| Formula | Space group | System | Functional | Remark | Result | lab value |
|---|---|---|---|---|---|---|
| rocksalt titanium(IV) carbide | - | - | DFT-r2SCAN | - | atomic volume 10.2 Å3/atom | volume 10.13 Å³/atom (diffraction) |
| In2Al3P3As2 | R3m, rhombohedral | (11-20) face, 8.1 Å thick film | revPBE+D3(BJ) | - | computed band gap 1.37 eV | - |
| Ru2PtNi | P4mm | - | MACE-MPA-0 (machine-learned potential) | without LO-TO splitting | top zone-centre optical mode 204 cm⁻¹ | - |
| ordered ZrSi0.5Ge0.5 | P2_1/m, monoclinic | (0 1 0) face, 3.9 Å thick film | PET-OMAD-S (machine-learned potential) | - | E_surf 1.87 J/m2 | - |
| In3Al2BN6 | P31m, trigonal | - | PET-OMAD-S (machine-learned potential) | - | Debye temperature (elastic) 534.9 K | - |
| BaCu2O2 | I4_1/amd, tetragonal | - | rigid-ion Morse (force field) | doubtful: it relaxed to a cell whose proportions differ from the given one's by over 8% | atomic volume 16.0 Å3/atom | volume 16.48 Å³/atom (diffraction) |
| NiZnSn2 | P-3m1, trigonal | (10-10) face, 3.7 Å thick film | DFT-PBE | - | average DOS within approximately ±0.2 eV of the Fermi level 0.736 states/eV per atom | - |
| GaSbTe3 | - | sheet | DFT-PBE | doubtful | work function φ 4.83 eV | - |
| 4H-Ag | P63/mmc | (0001) surface, 16.5 Å film | DFT (LDA) | - | computed band gap 0.00 eV | bulk Ag (Fm-3m): band gap 0 eV (a metal, no gap) |
| AsPS3 | P2_1/c, monoclinic | - | PET-OMat-S+D3(BJ) (machine-learned potential) | - | GH 16.22 GPa; E_Hill 38.44 GPa | - |
| NaCl-type lutetium(III) nitride | - | (0 0 1) face, 4.7 Å thick film | DFT-PBE | - | E_surf 1.15 J/m2 | - |
| sulvanite-type copper tantalum sulfide | - | Se replacing S, substitution level 1/16 | revTPSS | doubtful: it includes the strain energy of another functional's geometry | energy of substitution 0.18 eV | - |
| β-TaNO | P2_1/c, monoclinic | (0 1 0) face, 5.1 Å thick film | r²SCAN+D3(BJ)-ATM | - | EA 2.30 eV | - |
| ω-titanium | - | (10-10) face, 10.6 Å thick film | DFT-PBE | - | mean nearest-neighbour (NN) spacing 2.639 Å; z_max − z_min of the slab's atomic positions 8.901 Å; shortest interatomic distance 2.572 Å | - |
| Sn2PtSSe5 | Cm, monoclinic | sheet, 1-layer-thick film | DFT (LDA) | doubtful | VBM depth below vacuum 6.26 eV | - |
| Li4PtPdGa2 | R3m, rhombohedral | Si replacing Ga (next to 4 Li, 1 Pd and 3 Pt), substitution level 1/8 | DFT-PBEsol | - | average DOS within approximately ±0.4 eV of the Fermi level 0.321 states/eV per atom | - |
| InAlN2 | Pmn21 | neutral In vacancy, 32-atom cell | RPBE | - | net spin magnetisation per cell 3 μ_B; maximum local spin moment 0.656 μ_B | - |
| Ge2SbGaTe4Se | P3m1, trigonal | Bi replacing Sb, substitution level 1/4 | rVV10 | - | energy of substitution -0.19 eV | - |
| TiPt | - | (100) film, slab thickness of about 9 Å | DFT-r2SCAN | - | average DOS within approximately ±0.2 eV of the Fermi level 1.097 states/eV per atom | - |
| MgTe (magnesium telluride) | - | (11-20) film, approximately 9 Å thick, with S on the outermost Te sites | DFT-HSE06 | - | EA 3.04 eV | - |
| 4H-carborundum | - | Sb replacing Si (site 2 of 2), 1-in-16 doping, with +1.2% equibiaxial strain parallel to (0001) | RPBE | doubtful: it includes the strain energy of another functional's geometry | energy of substitution 4.76 eV | - |
| ordered Cd0.5Zn0.5Se | R3m, rhombohedral | (11-20) face, 4.1 Å thick film | DFT-r2SCAN | - | VBM depth below vacuum 6.05 eV | - |
| ordered Mg0.5Zn0.5Te | R3m, rhombohedral | Ag replacing Zn (site 1 of 2), substitution level 1/8 | PBE+D3(BJ) | doubtful: it includes the strain energy of another functional's geometry | energy of substitution 1.38 eV | - |
| orthorhombic LaGaO3 | Pnma | (100) surface, 11.0 Å film | DFT-PBEsol | - | EA 3.30 eV | - |
| W2HfMoSe8 | P1, triclinic | - | DFT-r2SCAN | doubtful: it includes the strain energy of another functional's geometry | ΔEf -0.74 eV/atom | - |
| Hf2Zr2S5Se3 | Cm | - | PBE+D3(BJ) | - | atomic volume 22.8 Å3/atom | - |
| NiCu5 | C2/m, monoclinic | (1 0 0) face, 12.2 Å thick film | DFT-PBEsol | - | mean nearest-neighbour (NN) spacing 2.480 Å; z_max − z_min of the slab's atomic positions 10.16 Å; shortest interatomic distance 2.467 Å | - |
| pyrite-type copper disulphide | - | (0 0 1) face, 11.4 Å thick film | DFT-PBEsol | - | average DOS within approximately ±0.2 eV of the Fermi level 0.492 states/eV per atom | - |
| HfSnO4 | P2_1/c, monoclinic | (0 0 1) face, 10.7 Å thick film | DFT-r2SCAN | - | EA 3.94 eV | - |
| InGaSeTe | - | Cd replacing In in a sheet, doped with 25% cadmium | DFT (LDA) | doubtful | work function φ 5.33 eV | - |
| In2GaP3 | P3m1 | neutral P interstitial, 24-atom cell | r²SCAN+D3(BJ)-ATM | - | computed gap between the highest occupied and lowest unoccupied levels 0.000 eV | - |
| hcp cobalt metal | - | (0001) face, 17.8 Å thick film | PBE+D2 | - | work function φ 5.02 eV | work function 5.2 eV (single crystal, (0001) face, angle-resolved photoemission) |